Simulation summary

Compound	Space group	Case	Functional	Remark	Result	measured
tetragonal VCoNiSi	I-4m2	under 16 GPa pressure	GGA-PBEsol	-	Fermi-surface average of vF 1.985 10⁵ m/s	-
L10 AuCu	-	(001) biaxial strain, ε = -0.5%	GGA-PBEsol	doubtful	Fermi-surface average of vF 9.703 10⁵ m/s; strain-induced change in total energy 0.354 meV/atom	-
L12 VPt3	-	in the unit cell of FePt3	GGA-PBEsol	-	Fermi-surface average of vF 2.697 10⁵ m/s; spin polarization near the Fermi level 72.97 %; largest atomic spin magnetic moment 1.369 μ_B; intraband plasma frequency ωp (isotropic average) 4.586 eV; mean ρ0 × λ over crystal directions 8.525 10⁻¹⁶ Ω m²	unstrained VPt3 (phase not stated): ordered moment = 1 μB (for V, 1.7 K, atomically ordered)
tetragonal CoFe3	P4/mmm	-	GGA-PBE	doubtful	Fermi-surface average of vF 3.751 10⁵ m/s; spin polarization near the Fermi level -20.39 %	-
B2 CuPd	Pm-3m	+2% biaxial strain in the (001) plane	r²SCAN	-	Fermi-surface average of vF 4.124 10⁵ m/s; strain-induced change in total energy 3.192 meV/atom; mean in-plane stress σ∥ (positive = tensile) 1.916 GPa	-
tetragonal CuGeO2	P4mm	under 1 GPa pressure	r2SCAN+rVV10	doubtful: two programs disagree under rev-vdW-DF2	Fermi-surface average of vF 4.876 10⁵ m/s	-
tetragonal AgInSe2 (silver indium selenide)	P4/mmm	-	DFT-LDA	doubtful	Fermi-surface average of vF 8.233 10⁵ m/s	-
WP	Fm-3m	at 2.5 GPa	optB86b-vdW	doubtful	Fermi-surface average of vF 5.044 10⁵ m/s	-
AgTe2Se	I4/mmm	-4.5% uniaxial strain along [001]	WC	-	Fermi-surface average of vF 7.089 10⁵ m/s; stress along the uniaxial loading direction (positive for tension) -6.240 GPa	-
PdTe2	P-3m1	at 1 GPa	GGA-PBE	doubtful	Fermi-surface average of vF 5.916 10⁵ m/s; enthalpy difference with respect to the pyrite-type structure -49.31 meV/atom	-
Heusler TiCo2Sn	-	+1% uniaxial strain parallel to [110]	GGA-PBEsol	-	Fermi-surface average of vF 2.719 10⁵ m/s; largest atomic spin magnetic moment 1.013 μ_B; strain-induced change in total energy 0.885 meV/atom; stress along the uniaxial loading direction (positive for tension) 2.265 GPa	unstrained TiCo2Sn (Fm-3m): ordered moment = 1.03 μB (for Co, Moment per Co)
B2 TiFe	-	under 8 GPa pressure	LAK	-	Fermi-surface average of vF 5.462 10⁵ m/s; intraband plasma frequency ωp (isotropic average) 3.382 eV; mean ρ0 × λ over crystal directions 25.34 10⁻¹⁶ Ω m²	-
CuGaAsCl	R3m	-	RPBE+D3	-	Fermi-surface average of vF 3.773 10⁵ m/s	-
tetragonal CoNiGeSi	P4mm	-	rSCAN	-	Fermi-surface average of vF 3.612 10⁵ m/s	-
TiWN2	P4/mmm	on the lattice of TiNbN2	r²SCAN	doubtful	Fermi-surface average of vF 6.230 10⁵ m/s	-
Fe2PBr	R-3m	at 3 GPa	GGA-PBE	-	Fermi-surface average of vF 1.372 10⁵ m/s; largest atomic spin magnetic moment 1.125 μ_B	-
L12 trinickel silicide	-	in the unit cell of Ni3Ge	revTPSS	-	Fermi-surface average of vF 1.634 10⁵ m/s; largest atomic spin magnetic moment 0.000 μ_B	-
hexagonal ThZn2	P6/mmm	+1.2% shear deformation between [1-100] and [11-20]	LAK	doubtful	Fermi-surface average of vF 3.523 10⁵ m/s	-
orthorhombic Ta2ZnSn	Pmmm	(001) biaxial strain, ε = -0.8%	DFT-LDA	doubtful	Fermi-surface average of vF 4.316 10⁵ m/s	-
tetragonal BaPdO2	P4/mmm	-	GGA-PBE	-	Fermi-surface average of vF 2.747 10⁵ m/s; Voigt–Reuss–Hill shear modulus 51.09 GPa; isotropic Young's modulus in the Voigt–Reuss–Hill (VRH) scheme 130.2 GPa; elastic tensor component C11 205.2 GPa; elastic tensor component C12 94.35 GPa; elastic tensor component C13 44.49 GPa	-
trigonal Ag2CuBi	P3m1	-	SCAN	doubtful	Fermi-surface average of vF 8.418 10⁵ m/s	-
LaPb3	Pm-3m	on the lattice of LaIn3	GGA-PBE	doubtful	Fermi-surface average of vF 5.978 10⁵ m/s	-
tetragonal Pb2Al	I4/mmm	-	DFT-LDA	doubtful	Fermi-surface average of vF 9.977 10⁵ m/s	-
tetragonal CuSnO2	P4mm	-	r2SCAN+rVV10	-	Fermi-surface average of vF 4.181 10⁵ m/s	-
tetragonal PtCdSeTe	P4/mmm	in the unit cell of PtGeSeTe	r²SCAN	doubtful	Fermi-surface average of vF 10.09 10⁵ m/s	-
cubic SiSn	Pm-3m	-	TPSS	-	Fermi-surface average of vF 13.70 10⁵ m/s	-
rhombohedral AuZn3	R-3m	-	SCAN	doubtful	Fermi-surface average of vF 11.30 10⁵ m/s	-
L12 TiPd3	Pm-3m	-	r²SCAN	-	Fermi-surface average of vF 2.680 10⁵ m/s	-
AuAg3	Cmmm	+1.5% uniaxial strain along [001]	DFT-LDA	doubtful	Fermi-surface average of vF 11.09 10⁵ m/s	-
B2 IrAl	-	-	GGA-PBEsol	-	Fermi-surface average of vF 3.875 10⁵ m/s; Voigt–Reuss–Hill shear modulus 100.0 GPa; isotropic Young's modulus in the Voigt–Reuss–Hill (VRH) scheme 264.8 GPa; elastic tensor component C11 330.8 GPa; elastic tensor component C12 210.1 GPa; elastic tensor component C44 140.3 GPa	-
cubic TaIr2Ag	Fm-3m	-	RPBE	-	Fermi-surface average of vF 4.152 10⁵ m/s	-
tetragonal SbSe3	P4/mmm	+3.6% shear deformation between [001] and [100]	GGA-PBE	doubtful	Fermi-surface average of vF 10.49 10⁵ m/s	-